Computed values

| formula | symmetry | case | expt. | theory | calculated Eg [eV] |
|---|---|---|---|---|---|
| Al₂PAs | R3m | - | - | PBE0 | 2.78 |
| GaInPAs | P3m1 | (11-20) face, t_film = 8.1 Å | - | HSEsol | 2.12 |
| Pb4SeS3 | Pm-3m | - | - | HSE06 | 0.92 |
| cubic ZrBaO₃ | - | - | band gap 4.74 eV (cubic perovskite, UV-visible transmittance) | PBEsol | 3.16 |
| corundum-type Ga₂O₃ | - | (10-11) face, t_film = 6.3 Å | bulk Ga2O3 (α, corundum, R-3c): band gap 5.1 eV | HSE06@PBE | 3.99 |
| ZrHfO₄ | I-4m2 | - | - | PBE | 4.08 |
| AgNaO | F-43m | (110) face, t_film = 4.0 Å | - | HSEsol | 2.01 |
| SnSi₃ | P3m1 | (11-20) face, H-terminated 4.0 Å slab | - | HSE06 | 3.51 |
| Zr₃Si | P4₂/n | - | band gap 0 eV (Ti3P type, a metal, no gap) | r2SCAN | 0.00 |
| Mo₂S₃Se | P2/m | 2D form, 1-layer-thick film | Mo2S3Se (alloy, P63/mmc): optical gap 1.79 eV (1 layer, photoluminescence) | r2SCAN | 1.81 |
| dhcp Co | P6₃/mmc | (0001) face, t_film = 18.2 Å | bulk Co (A1, Fm-3m): band gap 0 eV (metallic, no gap) | rVV10 | 0.00 |
| IrSbS | Pmn21 | - | - | LDA | 0.43 |
| β-HgS | F-43m | (110) surface, 4.2 Å film | HgS (F-43m): optical gap 0.54 eV (film, absorption edge from transmission and reflection) | r2SCAN | 1.47 |
| Mo₂W₂Se₇Te | Pm | 2D form, 1-layer-thick film | - | HSEsol | 2.03 |
| Ga₃PAs₂ | Imm2 | (100) face, t_film = 7.9 Å | - | PBEsol | 0.97 |
| TaZrHf₂Si₈ | C222 | - | - | r2SCAN | 0.00 |
| Al3InSb4 | P-43m | - | - | GW (G0W0@PBEsol) | 1.31 |
| GaInP₂ | P3m1 | (11-20) face, t_film = 6.0 Å | bulk Ga0.5In0.5P (alloy, F-43m): band gap 1.9 eV (298 K, direct, random alloy (disordered Ga/In)) | PBE+D3 | 1.10 |
| SnTiS₂Se₂ | Pm | 2D form, 4-layer-thick film | - | optB88-vdW | 0.00 |
| MgZnO2 | P4/mmm | - | MgZnO2 (alloy, P63mc): band gap 4.5 eV (film) | HSE06@PBE | 3.72 |
| hexagonal LaBr₃ | - | - | band gap 5.9 eV | HSE06@PBE | 5.53 |
| Zn₆P₃I₂Cl | - | 2D form | - | PBE | 0.80 |
| PbBr₂ | P6₃mc | 2D form, 3-layer-thick film | bulk PbBr2 (Pnma): band gap 4.23 eV (from exciton spectrum) | HSE06@PBE | 3.46 |
| Cu₂La | P6/mmm | (10-11) face, t_film = 13.2 Å | - | MS2 | 0.00 |
| 2H epsilon-GaSe | - | 2D form, 3-layer-thick film | GaSe (trilayer, P-6m2): band gap 2.3 eV (few layers, film, 3 layers, scanning tunnelling spectroscopy) | GLLB-SC | 2.08 |
| AlGaN₂ | P3m1 | - | - | PBE | 2.98 |
| Si3C2Ge | Imm2 | - | - | r2SCAN | 0.00 |
| GeSi₃ | P2/m | (001) face, H-terminated 20.1 Å slab | - | PBE0@PBE | 1.83 |
| InAs | Pa-3 | (001) face, t_film = 3.8 Å | bulk InAs (phase not stated): band gap 0.36 eV (typical value) | PBEsol | 1.69 |
| rutile HfO₂ | P4₂/mnm | (100) face, t_film = 9.6 Å | HfO2 (phase not stated): band gap 5.6 eV (approximate, gate dielectric) | HSE06@PBE | 6.11 |
| ZrOSe | P2₁3 | (001) face, t_film = 11.6 Å | - | PBEsol | 1.43 |
| ZnCdHg2S3Se | Pmm2 | - | - | PBEsol0 | 1.41 |